SnSiGe2 (P3m1), +1.6% biaxial strain in the (0001) plane, other dimensions held by DFT-LDA → E_strained − E_unstrained 6.017 meV atom⁻¹, half-trace of the in-plane stress tensor (compression negative) 2.335 GPa
WMoS4 (#164), +0.5% biaxial strain in the (0001) plane by GFN1-xTB (tight binding) → calculated E_gap 0.61 eV; vs observed: unstrained WMoS4 (alloy, P63/mmc): band gap 1.4 eV (photoluminescence at ambient conditions)
Li4PCl (R-3m) by DFT (PBEsol) → elastic stiffness c33 35.83 GPa, elastic stiffness c44 12.11 GPa
B2 VRu by r2SCAN meta-GGA → bulk elastic modulus 265 GPa